Crystal, Space group, System, Theory, Remark, Result, expt.
AlInSe2, "R3m, no. 160", -, PET-OMAD-S (machine-learned potential), -, formation energy per atom -0.6 eV per atom, -
Y4In3GaO12, "P-1, no. 2", -, DFT-HSE06, -, calculated energy band gap 4.4 eV, -
Ba2PtO2F2, "I4/mmm, no. 139", -3.6% (110) biaxial strain, DFT-r2SCAN, -, cell volume per atom 17 Å³ per atom, -
La3Pd2, "I4/mmm, no. 139", in the La3Cu2 lattice, DFT (LDA), -, calculated energy band gap 0.0 eV, -
CrNi5Cu2, "I4/mmm, no. 139", -, DFT-PBEsol, -, formation energy per atom 0.0 eV per atom, -
Ga2Al2PSb3, "P1, no. 1", "P1 ordering, 50% unlike pairs", DFT-HSE06, -, calculated energy band gap 1.5 eV, -
Fe2CoMn3Ni2, "R3m, no. 160", -, DFT-PBEsol, doubtful, N(E) within ~0.2 eV of EF 1.269 states/eV per atom; degree of spin polarisation around EF -7.72 %; highest spin moment of any atom 1.411 μ_B, -
VS2H, "R3m, no. 160", in the TaS2H lattice, PBEsol+DMFT, -, long-time d-shell moment in the paramagnet (maximum over sites) 0.086 μ_B; largest instantaneous d-shell magnetic moment 1.747 μ_B, -
LaFeO3, R-3c, -, GAM, doubtful, cell volume per atom 13 Å³ per atom, LaFeO3 (Pnma): volume = 12.11 Å³/atom (diffraction)
Sb2Al3PAs4, "Imm2, no. 44", -, DFT-PBEsol, -, cell volume per atom 26 Å³ per atom, -
Co5Ni3, "Cmmm, no. 65", +0.75% axial strain in the [100] direction, DFT-r2SCAN, -, calculated energy band gap 0.0 eV, -
TiNbSe2Te2, "P3m1, no. 156", in the HfNbSe2Te2 lattice, HISS, -, N(E) within ~0.2 eV of EF 0.431 states/eV per atom, -